Simulation summary

compound  space group  case  measured  functional  remark  result
rhombohedral Mg$_3$MnSe$_2$Te$_2$  R3m, no. 160  -  -  HSE06  not the ground state  density ρ 3.778 g/cm^3; mean nearest-neighbour (NN) spacing 2.645 angstrom; unit cell dimension a 4.376 angstrom; lattice constant c 43.01 angstrom; average of the 4 shortest interatomic distances from the Mn site 2.739 angstrom
hexagonal SrPtZn  P6$_3$/mmc, no. 194  keeping the BaPtZn lattice  -  PBEsol  -  intrinsic resistivity at 300 K 11.4 μΩ-cm
orthorhombic Zr$_2$MgIn  Pmmm, no. 47  keeping the Zr$_2$ZnIn lattice  -  HISS  -  DOS within ~0.2 eV of E$_F$ 0.492 states/eV per atom; average electron speed at the Fermi level 4.671 10⁵ m/s
half-Heusler TiPtGe  -  +0.8% biaxial strain parallel to (001)  -  PBEsol+SOC  -  theoretical E$_g$ (direct) 1.539 eV
Pt2NiIn  P4/mmm  -  -  PET-OMat-S (machine-learned potential)  -  formation energy from the elements -0.30 eV per atom
trigonal SnGeTiO$_6$  P312, no. 149  keeping the SnGeSiO$_6$ lattice  -  HSE06  -  minimum optical phonon frequency ω$_{min}$ at the Γ point (imaginary modes negative) 118.3 cm-1
tetragonal AuPd  I4$_1$/amd, no. 141  keeping the PtPd lattice  -  r²SCAN  -  mean nearest-neighbour (NN) spacing 2.765 angstrom; average of the 12 shortest interatomic distances from the Au site 2.772 angstrom
In3Ga2P2As3  C2  -  -  HSE06  -  theoretical E$_g$ 1.13 eV
TiP-type ZrAs  P63/mmc  at 10 GPa  ZrAs (P63/mmc) at ambient pressure: band gap 0 eV (metallic, no gap)  r²SCAN  -  theoretical E$_g$ 0.00 eV
trigonal TaNbSi$_2$C$_4$  P3m1, no. 156  -  -  LDA  -  theoretical E$_g$ 0.00 eV
rhombohedral Y$_2$CrN  R$\bar{3}$m, no. 166  +3% biaxial strain parallel to (0001)  -  HSE06  -  magnetic moment 0.82 μ_B/atom
SrRu2GeP  I4mm  -  -  MS-PBEl  -  average volume per atom 18.5 Å3/atom
orthorhombic Nb$_5$Cu  Cmmm, no. 65  -  -  PET-OMat-S (machine-learned potential)  -  average volume per atom 17.4 Å3/atom
Al2 As3 Ga1 In1 Sb1  Cm  -  -  PBEsol  -  formation energy from the elements -0.26 eV per atom
rhombohedral KNCO  R3m, no. 160  -  -  HSE06  -  density ρ 1.650 g/cm^3; mean nearest-neighbour (NN) spacing 1.602 angstrom; unit cell dimension a 4.201 angstrom; lattice constant c 16.02 angstrom; average of the 6 shortest interatomic distances from the K site 2.835 angstrom
Al5AsSb4  Imm2  -  -  PBEsol  without LO-TO splitting  highest optical phonon frequency at Γ 337 cm-1
SrGaB2S2O4  P-1  -  -  HSE06  -  theoretical E$_g$ 0.00 eV
cubic indium nitride  F$\bar{4}$3m, no. 216  -  InN (F-43m): highest zone-centre phonon 457 cm⁻¹ (film, Raman scattering)  r²SCAN  without LO-TO splitting  highest optical phonon frequency at Γ 459 cm-1
tetragonal BaMg$_2$H$_6$  P4/mmm, no. 123  -  -  vdW-DF-C09  doubtful  harmonic average of the effective mass of holes over crystal directions 0.587 m₀
cubic FeIr$_7$  Fm$\bar{3}$m, no. 225  external pressure of 15 GPa  -  r²SCAN  not the ground state; without LO-TO splitting  highest optical phonon frequency at Γ 235 cm-1
monoclinic La$_6$Sb$_3$Se$_2$S  C2/m, no. 12  -  -  HSE06  -  formation energy from the elements -1.86 eV per atom
trigonal SnSi$_2$Ge$_3$  P3m1, no. 156  -  -  r²SCAN  without LO-TO splitting  highest optical phonon frequency at Γ 394 cm-1
monoclinic MgHgSeTe  Cm, no. 8  -  -  r²SCAN  -  average volume per atom 31.2 Å3/atom
trigonal Cs$_2$PbMnBr$_6$  P$\bar{3}$m1, no. 164  -  -  HSE06  -  formation energy from the elements -1.54 eV per atom